DFT results

When Pb4GaTaO8 in Cmmm (in the unit cell of Ba4GaTaO8) is calculated with mBJ, the average electron effective mass is 0.44 m_e.
We ran SevenNet-0 (machine-learned potential) on Sn3Hf3C4Ge2 in Pmm2 (remark: doubtful: it relaxed to a cell whose proportions differ from the given one's by over 8%; without LO-TO splitting) and found that its highest phonon wavenumber at q = 0 (without LO–TO splitting) is 600 cm⁻¹.
We ran MS2 on Cs3LuF6 in Fm-3m and found that its average electron effective mass is 0.48 m_e.
When Sn2Ti2S3Te5 in P3m1 is calculated with HSE06, the theoretical energy gap is 0.0 eV.
When CaLaFe4Si4 in P4/mmm is calculated with HSE06, the lowest optical-branch frequency at the BZ center (negative for an imaginary mode) is 105.3 cm⁻¹.
We ran HSE06 on Fe4PtPdNi2 in Cmmm (at 10 GPa) and found that its near-Fermi-level density of states (DOS, window half-width ≈ 0.2 eV) is 0.321 states/eV per atom, its spin polarisation near the Fermi level is -42.40 % and its maximum site-projected spin moment is 3.360 Bohr magnetons.
We ran r2SCAN on AuSn4InSb4 in P2 (remark: doubtful: this method may have relaxed the cell to another structure than the given one) and found that its near-Fermi-level density of states (DOS, window half-width ≈ 0.2 eV) is 0.456 states/eV per atom.
When MgMnCoPt in F-43m (in the unit cell of MgMnRhPt) is calculated with PBEsol, the elastic modulus C12 is 86.64 GPa, the elastic modulus C44 is 79.91 GPa, the maximum site-projected spin moment is 3.319 Bohr magnetons, the ν_VRH is 0.290, the polycrystalline longitudinal sound velocity is 4.191 km/s and the isotropic aggregate VS is 2.277 km/s.
We ran PET-OMat-S (machine-learned potential) on Cu2ZnGeSTe3 in Amm2 (at 1.5 GPa) and found that its V/N is 25 Å³ per atom.
When L12 FePt3 in Pm-3m (+1.6% uniaxial strain along [111]) is calculated with PBEsol (remark: not the ground state), the V/N is 14 Å³ per atom. As measured, unstrained FePt3 (Pm-3m) has a volume of 14.42 Å³/atom (diffraction).
When C8H12O4 in P-1 (at 8 GPa) is calculated with r2SCAN+D3(BJ), the V/N is 6 Å³ per atom. As measured, C8H12O4 (P-1) at ambient pressure has a volume of 8.54 Å³/atom (298 K, diffraction).
We ran LMBJ on Hf4O4TeS3 in I4mm and found that its harmonic mean of the directional hole effective masses is 0.572 m_e.
We ran MACE-MPA-0 (machine-learned potential) on Y2VNiO6 in R-3 and found that its lowest optical-branch frequency at the BZ center (negative for an imaginary mode) is -48.37 cm⁻¹.
We ran PBEsol on CdZnS2 in Amm2 and found that its V/N is 19 Å³ per atom.
When B3P2As in Pmm2 is calculated with GLLB-SC, the theoretical smallest valence-to-conduction band gap at the same k-point is 1.756 eV.
When Sn3ZnS4 in Pm-3m is calculated with PBEsol, the ν_VRH is 0.309, the polycrystalline longitudinal sound velocity is 4.435 km/s, the isotropic aggregate VS is 2.333 km/s and the ΘD (elastic) is 277.9 K.
When CdLi2SiTe4 in I-42m is calculated with PET-OMat-S (machine-learned potential), the elastic modulus C44 is 13.43 GPa, the ν_VRH is 0.289, the polycrystalline longitudinal sound velocity is 3.139 km/s, the isotropic aggregate VS is 1.710 km/s and the ΘD (elastic) is 180.5 K.
We ran LDA on Ti4S5Se2Te in P3m1 (on the lattice of Mo4S5Se2Te) and found that its total magnetic moment per atom is 0.0 μB per atom.
When TiWNi2Si2 in P21/m is calculated with LDA (remark: doubtful: it includes the strain energy of another functional's geometry), the heat of formation is -0.7 eV/atom.
We ran PBEsol on CaAg2Se4 in I41/a (at 1 GPa) and found that its V/N is 23 Å³ per atom.
When InAl5SbAs5 in P3m1 (at 1 GPa) is calculated with PBEsol, the strong-absorption edge at α = 10 × 10⁴ cm⁻¹ is 2.449 eV, the spectral reflectance at 589 nm is 35.90 %, the index of refraction n for 589 nm light is 3.975, the optical constant k at λ = 589 nm is 0.232, the index of refraction n for 193 nm light is 1.071 and the optical constant k at λ = 193 nm is 2.527.
We ran PET-OMAD-S (machine-learned potential) on γ-Ge3N4 in Fd-3m (-0.8% biaxial strain in the (110) plane) and found that its V/N is 10 Å³ per atom.
When FeB in Cmcm (+1% uniaxial strain along [010]) is calculated with LDA, the mL (most magnetic element) is 0.042 Bohr magnetons.
When lithium cyanamide in I4/mmm (under biaxial strain of +0.5% in the (001) plane) is calculated with optB88-vdW, the average electron effective mass is 0.83 m_e.
When Co2Fe2Ni3 in Cm is calculated with SevenNet-l3i5 (machine-learned potential), the lowest optical-branch frequency at the BZ center (negative for an imaginary mode) is 140.3 cm⁻¹.
We ran r2SCAN on Nb4Ru4CN3 in Pmm2 and found that its V/N is 12 Å³ per atom.
We ran r2SCAN on Cu4Cd2SiGeS8 in Amm2 and found that its heat of formation is -0.6 eV/atom.
When CrPb2 in P6222 is calculated with LAK, the near-Fermi-level density of states (DOS, window half-width ≈ 0.2 eV) is 0.506 states/eV per atom, the spin polarisation near the Fermi level is 10.04 % and the maximum site-projected spin moment is 4.168 Bohr magnetons.
We ran PBEsol on RuP in Pnma and found that its V/N is 13 Å³ per atom.
We ran r2SCAN-L on RhPt3Pd2 in P4/mmm and found that its V/N is 15 Å³ per atom.
When Co9ZnGa2 in P4/mmm (-4.5% biaxial strain parallel to (001), zero out-of-plane strain) is calculated with PBEsol (remark: doubtful), the energy difference ΔE with respect to the unstrained lattice is 70.07 meV atom⁻¹.
We ran AM05 on LaY3As4 in Cmmm and found that its near-Fermi-level density of states (DOS, window half-width ≈ 0.2 eV) is 0.114 states/eV per atom.